Simulation summary

wolframite indium tantalate [P2/c, No. 13]; DFT-PBEsol; elastic constant C33: 294 GPa; elastic constant C44: 74.2 GPa; elastic constant C66: 71.8 GPa
C14 YOs2; HSEsol; ΔHf: -0.27 eV per atom [experiment: formation enthalpy = -74.4 kJ/mol (powder, direct synthesis calorimetry at 1473 K)]
Li2MoO3(TeO3) [P2_1/c, No. 14]; B3LYP; ΔHf: -1.92 eV per atom
delafossite LaCuO2; RPBE (remark: the highest of several in any direction); Γ-point LO phonon wavenumber: 642 cm^-1
BaMnO3 [P63mc]; MS2 (remark: in its own antiferromagnetic order); magnetic moment per atom: 0.00 μ_B/atom
AsI3 [R-3]; DFT-PBE (remark: it relaxed far from the starting structure); mean atomic volume: 44.1 Å³/atom [experiment: volume = 40.19 Å³/atom (diffraction)]
molybdenum borocarbide [Cmcm, No. 63]; RPBE; ΔHf: -0.24 eV per atom
Pt2Al3 [P-3m1]; revTPSS; ΔHf: -0.92 eV per atom [experiment: formation enthalpy = -475 kJ/mol (quoted from the de Boer and Pretorius compilations)]
orthorhombic barium orthosilicate; revPBE; theoretical smallest direct band-gap energy Eg,dir: 4.69 eV
TaCl5 [C2/m]; RPBE (remark: it relaxed far from the starting structure); lattice constant a: 21.537 Å; b: 19.864 Å; unit-cell edge length c: 7.145 Å; angle between the a and c axes: 91.56 °
CaZn2 [Imma]; revPBE; elastic constant C33: 61.2 GPa; elastic constant C44: 21.0 GPa; elastic constant C66: 15.3 GPa
scheelite-type strontium molybdate; vdW-DF3-opt2; ΔHf: -2.75 eV per atom [experiment: formation enthalpy = -1548 kJ/mol (powder, 298.15 K, solution calorimetry)]
akimotoite (MgSiO3) [R-3]; r²SCAN+D4; incompressibility: 216 GPa [experiment: bulk modulus = 212 GPa (ilmenite, 300 K)]
MgCu2-type cerium dialuminide; DFT-PBE; elastic constant C33: 155 GPa; elastic constant C44: 42.6 GPa; elastic constant C66: 42.6 GPa
Tl4Ta2S11 (thallium tantalum sulfide) [P-1, No. 2], on the r2SCAN+rVV10 structure; G₀W₀@PBE; theoretical smallest direct band-gap energy Eg,dir: 2.33 eV
Rb3Ti3O(PO4)3(P2O7) [Pca2_1, No. 29]; revPBE; lattice constant a: 18.853 Å; b: 6.416 Å; unit-cell edge length c: 15.211 Å [experiment: a = 18.297, b = 6.304, c = 14.794 Å (orthorhombic, single crystal, 296.15 K, single-crystal XRD, on the paper's own axes)]
CdCl2-type nickel chloride [R-3m, No. 166]; r²SCAN0; theoretical E_gap: 5.96 eV [experiment: band gap = 4.7 eV (single crystal, 100 K, photoconductivity)]
alpha-manganese molybdate; PBE+U; theoretical smallest direct band-gap energy Eg,dir: 3.01 eV
sillenite Bi12GeO20; DFT-PBE; theoretical E_gap: 2.49 eV [experiment: optical gap = 3.0 eV (absorption edge, approximate)]
lanthanum sulfide [Pnma, No. 62]; PBE+D3; longitudinal velocity of sound: 4.93 km s⁻¹; transverse acoustic velocity: 2.68 km s⁻¹; Debye temperature (ΘD): 307 K [experiment: Debye temperature = 317 K (α)]
TbIG (terbium iron garnet); optB88-vdW; lattice constant a: 12.395 Å [experiment: a = 12.45 Å (garnet)]
KAg2SbS4 [I-42m, No. 121], on the r2SCAN+rVV10 structure; HSE06 with spin-orbit coupling; theoretical smallest direct band-gap energy Eg,dir: 2.07 eV
Ce-Ir compound CeIr2 [Fd-3m, No. 227]; r²SCAN+D3; lattice constant a: 7.550 Å [experiment: a = 7.571 Å (C15 Cu2Mg type)]
strontium nitrate [Pa-3, No. 205]; r²SCANh; mean atomic volume: 13.0 Å³/atom [experiment: volume = 13.09 Å³/atom (diffraction)]